{"formula": "tetragonal FeAu₂Rh", "sg": "I4̄m2", "case": "under 4 GPa", "xc": "r²SCAN", "net spin moment [Bohr magnetons per atom]": 1.04}
{"formula": "orthorhombic Rb₂V₂BrCl₅", "sg": "Amm2", "xc": "WC", "remark": "not the ground state; doubtful", "net spin moment [Bohr magnetons per atom]": 0.45}
{"formula": "BaAlF6", "sg": "Fm-3m", "xc": "GGA-PBEsol", "bulk modulus B [GPa]": 43}
{"formula": "AuGaSeTe", "sg": "Cc", "xc": "HISS", "electron effective mass m* [m_0]": 0.08}
{"formula": "trigonal NaGaSbH", "sg": "P3m1", "xc": "vdW-DF2", "calculated E_g^dir [eV]": 0.365}
{"formula": "Ag2In2Zr2TeSe5", "sg": "Pm", "xc": "PET-MAD-S 1.6 (machine-learned potential)", "transverse elastic wave velocity in the polycrystal [km/s]": 1.437, "Debye temperature from elastic constants [K]": 160.9}
{"formula": "4H-Ag", "sg": "P63/mmc", "case": "+1% biaxial strain in the (0001) plane", "xc": "r²SCAN", "cell volume per atom [Å³/atom]": 17.5, "measured": "unstrained Ag (P63/mmc): volume = 18.04 Å³/atom (diffraction)"}
{"formula": "zinc-blende beryllium selenide", "sg": "F4̄3m", "case": "+1.6% (110) biaxial strain", "xc": "PET-OMat-S (machine-learned potential)", "strain-induced change in total energy [meV atom⁻¹]": 4.695, "direction-averaged in-plane stress σ_ip (positive for tension) [GPa]": 2.640}
{"formula": "Ti3WZn2", "sg": "P4/mmm", "xc": "GGA-PBEsol", "intrinsic resistivity at 300 K [uOhm cm]": 36.2}
{"formula": "cubic Mg₂TiSe₄", "sg": "Fd3̄m", "case": "under 1.5 GPa", "xc": "HSE12", "calculated E_g^dir [eV]": 2.656}
{"formula": "monoclinic LaAuSO₂", "sg": "P2₁", "xc": "GGA-PBEsol", "cell volume per atom [Å³/atom]": 19.9}
{"formula": "rhombohedral La₆BiAsO₁₂", "sg": "R3̄", "xc": "SevenNet-l3i5 (machine-learned potential)", "remark": "doubtful: the cell and its end members may not have kept one structure", "mixing energy relative to La₃BiO₆ and La₃AsO₆ in the R3̄ structure [meV atom⁻¹]": -20.89}